We ran DFT-PBEsol on Ba2TiPbO6 [Amm2, No. 38] (-1.5% uniaxial strain along [100]) (remark: doubtful) and found that its hole mass (harmonic mean over directions) is 1.288 m_e.
When Ba2HfS4 [I4/mmm, No. 139] is calculated with PW91 (remark: doubtful: it includes the strain energy of another functional's geometry), the formation energy is -2.0 eV per atom.
When Al3GaS6 [R3] is calculated with DFT (LDA), the electron effective mass is 0.67 electron masses.
We ran DFT (LDA) on a two-dimensional crystal of HfSSe (-1% biaxial strain in its plane) and found that its energy relative to the unstrained cell is 2.938 meV/atom and its mean in-plane stress, positive in tension is -1.017 N/m.
When L10 NiFe [P4/mmm] (-1.5% uniaxial strain along [001]) is calculated with CHGNet 0.3.0 (machine-learned potential), the lowest optical phonon at the zone centre (negative if imaginary) is 124.8 cm⁻¹.
When moissanite-6H (silicon carbide) (started as P63mc (form 2)) is calculated with PBE+D3(BJ), the energy relative to the P63mc (form 1) structure is -0.14 meV/atom.
We ran DFT-PBE on Ni3In2S2 [R-3m] and found that its lattice constant a is 5.433 Å, its lattice constant c is 13.64 Å, its density is 6.712 g/cm³ and its mean distance to the nearest neighbour is 2.332 Å. As measured, it has a = 5.371, c = 13.563 Å (293 K, X-ray diffraction).
When a two-dimensional crystal of W2Se3S is calculated with PW91 (remark: doubtful), the electron affinity is 3.9 eV.
We ran DFT-PBE on NdV2Fe10 [Immm, No. 71] and found that its volume is 13 Å³ per atom.
When VCr3N4 [Pmmm, No. 47] is calculated with PBE+rVV10L (remark: not the ground state; doubtful), the density of states within about 0.2 eV of the Fermi level is 0.688 states/eV per atom, the spin polarisation near the Fermi level is 27.90 % and the largest spin moment on one atom is 2.582 μB.
We ran DFT-PBE on anti-Ruddlesden-Popper Ba4Sb2O [I4/mmm, No. 139] (+1.5% uniaxial strain along [110]) and found that its volume is 37 Å³ per atom. Experiment gives unstrained Ba4Sb2O (I4/mmm) a volume of 33.55 Å³/atom (diffraction).
We ran PW91 on cubic PbHfO3 [Pm-3m] and found that its bulk modulus is 167 GPa. In the lab, PbHfO3 (orthorhombic perovskite, Pbam) shows a bulk modulus of 142 GPa.
We ran DFT (LDA) on Al2PBi [R-3m, No. 166] and found that its density of states at the Fermi level is 0.395 states/eV per atom and its mean Fermi velocity is 9.908 10⁵ m/s.
We ran AM05 on SrHfO3 [Imma] (+1% uniaxial strain along [100], other dimensions held) and found that its energy relative to the unstrained cell is 1.235 meV/atom and its uniaxial stress, positive in tension is 2.872 GPa.
When In4SeS3 [P3m1, No. 156] is calculated with GW (G0W0 from PBE), the theoretical band gap is 1.3 eV.
When a two-dimensional crystal of germanium is calculated with PET-OMat-S (machine-learned potential), the lowest optical phonon at the zone centre (negative if imaginary) is -113.4 cm⁻¹.
We ran rev-vdW-DF2 on Ga2SeS [P-6m2, No. 187] and found that its hole mass (harmonic mean over directions) is 0.288 m_e.
We ran LAK on NaYbS2 [R-3m, No. 166] (-1% uniaxial strain along [0001]) (remark: 4f levels left out) and found that its energy relative to the unstrained cell is 0.429 meV/atom and its uniaxial stress, positive in tension is -0.676 GPa.
We ran PBE+D3(BJ) on W2Re2Se7Te [Pm, No. 6] (+1.5% uniaxial strain along [100]) and found that its lattice constant a is 5.902 Å, its lattice constant b is 3.229 Å, its lattice constant c is 12.92 Å, its density is 9.578 g/cm³, its mean distance to the nearest neighbour is 2.537 Å and its shortest distance from Se to its first shell of neighbours is 2.477 Å.
We ran DFT-r2SCAN on SrLuGaO4 [I4mm, No. 107] and found that its electron effective mass is 0.36 electron masses.
When AlInGa2S6 [R3, No. 146] (+3.6% shear strain between [0001] and [1-100]) is calculated with PBE+D3(BJ), the hole mass (harmonic mean over directions) is 0.680 m_e.
When HfMoTi2O8 [P422, No. 89] is calculated with DFT-PBEsol, the magnetic moment is 0.2 μB per atom.
When cubic SrSnO3 [Pm-3m] (+1% uniaxial strain along [111]) is calculated with TPSS, the electron effective mass is 0.19 electron masses.
We ran r2SCAN+rVV10 on L12 Ni3Ge [Pm-3m, No. 221] and found that its elastic constant C44 is 124.2 GPa, its Poisson's ratio (Hill average) is 0.303, its longitudinal speed of sound in a polycrystal is 6.149 km/s, its transverse speed of sound in a polycrystal is 3.272 km/s and its elastic Debye temperature is 490.2 K. In the lab, it shows a C44 of 103 GPa (L12).
We ran PBE0 on K2CuSb [Cmcm] (-1% biaxial strain in the (001) plane) and found that its theoretical smallest direct gap is 2.627 eV.
We ran DFT (LDA) on YGe2NbO8 [I-4, No. 82] and found that its electron effective mass is 2.10 electron masses.
We ran DFT-PBEsol on Ni4GeSi3 [Pm] (+0.75% shear strain between [100] and [001]) and found that its density of states within about 0.2 eV of the Fermi level is 0.301 states/eV per atom.
We ran optB88-vdW on Mn3Ni3AsP2 [P-62m] (remark: not the ground state) and found that its density of states at the Fermi level is 0.766 states/eV per atom, its spin polarisation near the Fermi level is -44.98 % and its largest spin moment on one atom is 2.542 μB.
We ran MS2 on PbS [P63/mmc] and found that its theoretical smallest direct gap is 1.550 eV. As measured, PbS (rocksalt, Fm-3m) has a smallest direct gap of 0.41 eV (300 K, direct).
When Ag6InSn [P4/mmm, No. 123] (-4.5% biaxial strain in the (001) plane, other dimensions held) is calculated with DFT-r2SCAN, the density of states within about 0.2 eV of the Fermi level is 0.272 states/eV per atom.
When silver chloride [P63mc, No. 186] is calculated with DFT-PBEsol, the elastic constant C33 is 38.35 GPa and the elastic constant C44 is 1.66 GPa.
When Hf3WO8 [Amm2, No. 38] is calculated with DFT-PBE, the volume is 11 Å³ per atom.